Simulation summary

monoclinic Au₂SiS₃ (space group Cc) | HSEsol+SOC | volume: 21.3 Å^3/atom
tetragonal BaMgAl₃ (space group I4̄m2), +2% uniaxial strain along [100] | r2SCAN | volume: 25.5 Å^3/atom
orthorhombic Hf₂NiSi₂ (space group Immm) | PBEsol | volume: 15.2 Å^3/atom
tetragonal Nb₃Ru₄Ir (space group I4/mmm) | optB88-vdW | volume: 15.5 Å^3/atom
omega-Ti | PBEsol | volume: 16.5 Å^3/atom [experiment: Ti (P63/mmc): volume = 17.64 Å³/atom (diffraction)]
Ta2Mo3C2N3 (space group P-6m2) | MACE-MPA-0 (machine-learned potential) | volume: 10.5 Å^3/atom
InAlPAs (space group R3m), +0.5% biaxial strain in the (0001) plane | PET-MAD-S 1.6 (machine-learned potential) | volume: 24.5 Å^3/atom
Ta4Al3 (space group P6/mmm) | HSEsol | volume: 16.2 Å^3/atom
hexagonal MgRhGa (space group P6̄2m) | PET-MAD-S 1.6 (machine-learned potential) | volume: 16.1 Å^3/atom
rhombohedral Zn₂AlBiO₆ (space group R3) | PBEsol | volume: 10.8 Å^3/atom
monoclinic Y₂B₂O₄SeS (space group Cm) | optB88-vdW | volume: 18.9 Å^3/atom
orthorhombic NbTaMo₄ (space group Cmm2) | HSE06 | volume: 16.1 Å^3/atom
BaCa3Te4 (space group P4/mmm) | SevenNet-l3i5+D3(BJ) (machine-learned potential) | volume: 34.6 Å^3/atom
monoclinic TaPtGe (space group P2₁/m) | PET-OMat-S (machine-learned potential) | volume: 16.5 Å^3/atom
tetragonal MnCo₂Pd (space group P4mm) | AM05 | volume: 12.2 Å^3/atom
rhombohedral MgBiO₃ (space group R3̄), -2% biaxial strain in the (10-10) plane | r2SCAN | volume: 13.1 Å^3/atom
orthorhombic Cr₂Fe₃CoGa₂C₂ (space group Fmmm) | SevenNet-0 (machine-learned potential) | volume: 11.0 Å^3/atom
trigonal NiCuP₂ (space group P3̄m1) | r2SCAN | volume: 13.3 Å^3/atom
hexagonal Mg₂Mn₃O₈ (space group P6₃mc) | HISS (remark: doubtful: the cells may differ in a second way, such as a distortion that only some of them made, so their differences needn't come from the stated change) | volume: 10.0 Å^3/atom
orthorhombic SiGeCl₄ (space group Pmn2₁), +3% biaxial strain in the (100) plane | PET-OMat-S+D3(BJ) (machine-learned potential) | volume: 30.4 Å^3/atom
TaW2MoN4 (space group Amm2) | PET-MAD-S 1.6 (machine-learned potential) | volume: 10.3 Å^3/atom
orthorhombic BaAgZn₂Ga (space group Imm2), at 1 GPa | r2SCAN | volume: 22.2 Å^3/atom
NbMo2 (space group Cmcm), at 6 GPa | r2SCAN | volume: 16.0 Å^3/atom
hexagonal Ca₃NSb (space group P6₃/mmc) | PET-MAD-S 1.6 (machine-learned potential) | volume: 24.2 Å^3/atom [experiment: Ca3NSb (Pm-3m): volume = 22.87 Å³/atom (diffraction)]
hexagonal AlP₂ (space group P6/mmm) | HISS | volume: 15.1 Å^3/atom
Mg4Te3Se (space group Pmm2) | PET-OMAD-S (machine-learned potential) | volume: 31.4 Å^3/atom
tetragonal BaIr₂BP (space group I4mm) | OFR2 | volume: 18.4 Å^3/atom
L12 TiIr3 (space group Pm-3m), at 5 GPa | CHGNet 0.3.0 (machine-learned potential) | volume: 14.4 Å^3/atom [experiment: TiIr3 (Pm-3m) at ambient pressure: volume = 14.36 Å³/atom (diffraction)]
Te4Sb3AsSe2 (space group Cm) | r2SCAN+D3(BJ) | volume: 29.8 Å^3/atom
tetragonal Sc₄SiSe₃ (space group I4/mmm), -1% uniaxial strain along [100] | HSE06 | volume: 20.1 Å^3/atom
AgRuAu2 (space group I-4m2) | LDA | volume: 15.8 Å^3/atom
orthorhombic V₂MoSi (space group Ama2) | optB88-vdW | volume: 13.5 Å^3/atom